Simulation summary

Task: estimate the WC result for CaMgZnAl [F-43m, No. 216] (under 1.5 GPa).
Answer: electronic density of states near the Fermi level (within about 0.2 eV) 0.306 states/eV per atom and mean carrier speed at the Fermi energy 9.200 10⁵ m/s

Q: What does DFT-LDA give for Rb4SSe [R-3m]?
A: The effective mass of electrons is 0.31 mₑ.

Q: What does PET-OMat-S (machine-learned potential) give for CuIn2PSe2 [I-4m2, No. 119] (remark: without LO-TO splitting)?
A: The maximum zone-center phonon frequency (no LO-TO splitting) is 298 cm⁻¹.

Task: estimate the MS-B86bl result for rock-salt indium nitride (uniaxial strain ε = -1.5% along [110]).
Answer: volume 12.7 Å³ per atom
When unstrained InN (P63mc) is measured, the volume is 15.39 Å³/atom (diffraction).

Task: estimate the r2SCAN meta-GGA result for Mg2CdZnSe4 [Cm, No. 8] (-0.8% biaxial strain parallel to (001)).
Answer: elastic strain energy 0.746 meV per atom and direction-averaged in-plane stress σip (positive for tension) -0.579 GPa

Task: estimate the r2SCAN meta-GGA result for Sc2GeS [R-3m, No. 166] (remark: without LO-TO splitting).
Answer: maximum zone-center phonon frequency (no LO-TO splitting) 278 cm⁻¹

Task: estimate the SCAN result for Ca2Mg2Au4AlGa [C222, No. 21] (-4.5% biaxial strain parallel to (010)).
Answer: calculated band gap 0.00 eV

Q: What does GGA-PBEsol give for Ta4Pd3Pt3 [Cmmm]?
A: The formation enthalpy is -0.50 eV/atom.

Q: What does PET-OMAD-S (machine-learned potential) give for ZnO [P42/mnm] (+1.6% uniaxial strain along [001])?
A: The volume is 12.4 Å³ per atom.
Experiment gives unstrained ZnO (P63mc) a volume of 11.90 Å³/atom (293 K, diffraction).

Q: What does SevenNet-l3i5 (machine-learned potential) give for Ni5AlAs [P4/mmm, No. 123]?
A: The incompressibility is 181 GPa.

Q: What does GGA-PBEsol give for Zn4Ag4Ge [I4/mmm, No. 139]?
A: The formation enthalpy is 0.01 eV/atom.

Task: estimate the HSE06 hybrid DFT result for beta-Sn [I41/amd] (remark: without LO-TO splitting).
Answer: maximum zone-center phonon frequency (no LO-TO splitting) 127 cm⁻¹
In the lab, it shows a highest zone-centre phonon of 126.6 cm⁻¹ (β-Sn, Γ5 mode, zero-pressure value of fit to pressure data, Raman spectroscopy).

Task: estimate the SevenNet-l3i5 (machine-learned potential) result for KCuC2 [P4/mmm, No. 123] (remark: without LO-TO splitting).
Answer: maximum zone-center phonon frequency (no LO-TO splitting) 1938 cm⁻¹
When KCuC2 (P42/mmc) is measured, the highest zone-centre phonon is 1959 cm⁻¹ (powder, Raman).

Q: What does DFT-LDA give for indium monosulfide (InS) [R-3m, No. 166] ([11-20], [0001] shear strain component = +3%) (remark: without LO-TO splitting)?
A: The maximum zone-center phonon frequency (no LO-TO splitting) is 301 cm⁻¹.
Measurements on unstrained InS (Pnnm) find a highest zone-centre phonon of 317.6 cm⁻¹ (single crystal, 300 K, Raman scattering).

Task: estimate the GGA-PBEsol result for TaMo3CN [Imm2, No. 44].
Answer: volume 12.2 Å³ per atom

Q: What does r2SCAN+D3(BJ) give for Hf2TiS3Se2Te [Cm, No. 8]?
A: The electronic density of states near the Fermi level (within about 0.4 eV) is 0.280 states/eV per atom, the highest phonon frequency at q = 0 for the cell used in the calculation is 336.0 cm⁻¹ and the E_mix (ref. Hf3S3Se2Te and Ti3S3Se2Te, both Cm) is 28.44 meV per atom.